Computed values

| crystal | symmetry | case | method | remark | result | experimental value |
|---|---|---|---|---|---|---|
| zinc blende SiC | - | under uniaxial strain of +2.4% in the [001] direction | GLLB-SC | - | average electron effective mass 0.31 m_0 | unstrained SiC (zincblende, F-43m): electron mass = 0.31 m_e |
| Mn3PtTe4 | C2/m | spins ferromagnetic | WC | - | magnetic moment per atom 1.28 μ_B/atom | - |
| L12 Ag$_{3}$Mg | - | - | DFT-PBEsol | - | atomic volume 17.0 Å^3/atom | volume = 17.34 Å³/atom (diffraction) |
| AlBNP | P$\bar{6}$m2 | (0001)-plane biaxial strain: +2% | HSE06@PBE | - | calculated band gap 0.49 eV | - |
| D023 Al$_{3}$Zr | - | (001)-plane biaxial strain: -1% | EAM (force field) | - | atomic volume 18.4 Å^3/atom | unstrained Al3Zr (I4/mmm): volume = 17.26 Å³/atom (diffraction) |
| ordered Ba$_{0.5}$Sr$_{0.5}$TiO$_{3}$ | P4/mmm | under uniaxial strain of -1.2% in the [100] direction | rigid-ion Morse (force field) | - | E$_{strain}$ 1.402 meV atom⁻¹; uniaxial tensile stress (negative in compression) -3.040 GPa | - |
| TaTiS2Se2 | P-6m2 | - | PBE+D3(BJ) | - | atomic volume 19.9 Å^3/atom | - |
| Pd$_{2}$BaCTe | P4mm | (001)-plane biaxial strain: -1% | DFT-PBEsol | - | electronic DOS in a window of about ±0.2 eV centered on the Fermi energy 0.394 states/eV per atom; E$_{strain}$ 1.580 meV atom⁻¹; mean in-plane stress (negative in compression) -1.135 GPa | - |
| HfSSe | P2/m | - | PBE+D3(BJ) | - | polycrystalline shear modulus in the Voigt-Reuss-Hill approximation 27.51 GPa; E$_{Hill}$ 66.53 GPa | - |
| WMoTe4 | Cm | at 4 GPa | HSE06@PBE | - | calculated smallest direct gap 1.327 eV | - |
| TaCrN$_{2}$ | P4/mmm | - | MACE-MPA-0 (machine-learned potential) | without LO-TO splitting | highest optical phonon frequency at Γ 430 cm-1 | - |
| B2 PtAl | Pm-3m | - | DFT-PBEsol | - | electronic DOS in a window of about ±0.2 eV centered on the Fermi energy 0.326 states/eV per atom; average Fermi velocity 10.23 10⁵ m/s | - |
| ordered PtSSe$_{0.5}$Te$_{0.5}$ | P3m1 | - | optB86b-vdW | doubtful: it includes the strain energy of another functional's geometry | ΔE$_{f}$ 0.01 eV atom⁻¹ | - |
| Cu$_{2}$NiCo$_{2}$ | R3m | (0001)-plane biaxial strain: -1.5% | MACE-MPA-0 (machine-learned potential) | - | E$_{strain}$ 6.211 meV atom⁻¹; mean in-plane stress (negative in compression) -6.079 GPa | - |
| Cd2B2O5 | P-1 | +0.5% biaxial strain in the (010) plane | DFT-PBE | - | average electron effective mass 0.43 m_0 | - |
| NiSi | Pmmn | - | DFT-r2SCAN | - | atomic volume 11.3 Å^3/atom | NiSi (Pnma): volume = 12.15 Å³/atom (diffraction) |
| ordered Sn$_{0.1}$Si$_{0.4}$Ge$_{0.5}$ | R3m | under uniaxial strain of -1.6% in the [0001] direction | GFN1-xTB (tight binding) | - | atomic volume 23.8 Å^3/atom | - |
| WTeO6 | R-3 | +3% biaxial strain in the (0001) plane, other dimensions held | DFT-PBE | - | mean nearest-neighbour (NN) spacing 1.923 Å; shortest bond length from W to its first coordination sphere 1.922 Å; maximum distance from W to its first-shell neighbors 1.922 Å | - |
| cubic TiPbO$_{3}$ | Pm$\bar{3}$m | - | DFT-PBE | - | elastic stiffness coefficient c$_{44}$ 97.15 GPa; polycrystalline Poisson's ratio ν (Hill average) 0.276; longitudinal sound velocity v$_{l}$ (polycrystalline) 6.041 km/s; polycrystalline transverse sound velocity 3.362 km/s; elastic-constant Debye temperature T$_{D}$ 480.3 K | C44 = 62 GPa (cubic paraelectric, 783 K); TiPbO3 (tetragonal perovskite, P4mm): Poisson's ratio = 0.2; TiPbO3 (P4mm): Debye temperature = 337 K (polycrystal, calorimetric, specific heat) |
| SnW$_{2}$TaSe$_{3}$S$_{5}$ | P3m1 | (0001)-plane biaxial strain: +1.6% | PBE+D3(BJ) | doubtful: the result may owe much to the strain of another method's geometry | electronic DOS in a window of about ±0.4 eV centered on the Fermi energy 0.314 states/eV per atom | - |
| WMoC | P3m1 | -3% uniaxial strain along [1-100] | WC | - | electronic DOS in a window of about ±0.2 eV centered on the Fermi energy 0.486 states/eV per atom; average Fermi velocity 6.481 10⁵ m/s; E$_{strain}$ 15.42 meV atom⁻¹; uniaxial tensile stress (negative in compression) -12.66 GPa | - |
| SrCaTe2 | P4/mmm | - | PET-OMat-S (machine-learned potential) | - | bulk modulus K 36 GPa | - |
| PbSi3C4 | P3m1 | - | GW (G0W0@PBEsol) | - | calculated band gap 0.87 eV | - |
| InGa$_{2}$P$_{2}$As | Imm2 | under uniaxial strain of -1.6% in the [100] direction | DFT-r2SCAN | - | calculated smallest direct gap 1.170 eV | - |